Simulation summary

At the r2SCAN level, orthorhombic Ce₂Zn₅Pb in Cmcm, orthorhombic shows a volume of 21 Å³ per atom. Experimentally, it has a volume of 21.64 Å³/atom (200 K, diffraction).
According to r²SCAN+rVV10, monoclinic C₁₂H₁₃CdNO₆S₂ in P2₁, monoclinic has an energy above hull of 220 meV/atom, a cohesive energy of 4.75 eV/atom and a density of 2.04 g/cm³.
According to r²SCAN+rVV10, rhombohedral La₂GeS in R3̄m, rhombohedral has a band centre from the Fermi level (filled shells, Ge 4p) of -0.85 eV, an electrons per atom (filled shells, S 3p) of 4.7 and a band centre from the Fermi level (filled shells, S 3p) of -3.74 eV.
According to r2SCAN, cubic Ba₂ZrTcO₆ in Fm3̄m, cubic has a mean Bader basin volume (Ba) of 21.6 Å³, a mean Bader basin volume (Zr) of 9.9 Å³, a mean Bader basin volume (Tc) of 10.4 Å³ and a mean Bader basin volume (O) of 12.7 Å³.
According to r2SCAN, monoclinic V₆SiC₃ in P2₁/m, monoclinic has a bulk modulus of 244 GPa.
According to r2SCAN, Ti4NbIn5 in P4/mmm has a plasma frequency of 2.82 eV, a rms Fermi velocity of 3.37 ×10⁵ m/s, a resistivity times mean free path of 23.3 ×10⁻¹⁶ Ω m², a lowest plasma frequency of 1.72 eV, a highest plasma frequency of 3.23 eV and a resistivity times mean free path along best axis of 18.1 ×10⁻¹⁶ Ω m².
According to r²SCAN+U, Tl3MnV2F9 in P-3m1 has a distance to the next valence band of its spin of 0.00 eV and a distance to the valence top of the other spin of 0.00 eV.
At the r²SCAN shifted to the HSE06 gap level, monoclinic NaCaBeF₅ in C2/c, monoclinic shows an onset of direct absorption at 1 per μm of 9.00 eV, a computed onset above band gap of 0.13 eV, an onset of direct absorption at 10 per μm of 10.02 eV, a direct absorption at 589 nm of 0.00 per μm and an efficiency of an ideal solar cell 0.5 μm thick by direct absorption of 0.0 %.
At the r²SCAN+rVV10 level, triclinic C₂₀H₃₄N₂NiO₄P₂S₄ in P1̄, triclinic shows an energy of formation of -0.3 eV per atom.
According to r2SCAN, tetragonal Co₂Si₃P in P4̄m2, tetragonal has an electrons per atom (filled shells, Co 3d) of 8.1, a band centre from the Fermi level (filled shells, Co 3d) of -2.57 eV, an electrons per atom (filled shells, Si 3p) of 2.7, a band centre from the Fermi level (filled shells, Si 3p) of -4.99 eV, an electrons per atom (filled shells, P 3p) of 3.5 and a band centre from the Fermi level (filled shells, P 3p) of -5.56 eV.
According to r²SCAN+U, monoclinic V₄O₇F₅ in C2, monoclinic has a net moment of 0.1 μB per atom.
According to r2SCAN, tetragonal Ta₅VSn₂ in P4̄m2, tetragonal has a mean spins with what they induce (V) of 1.66 μB.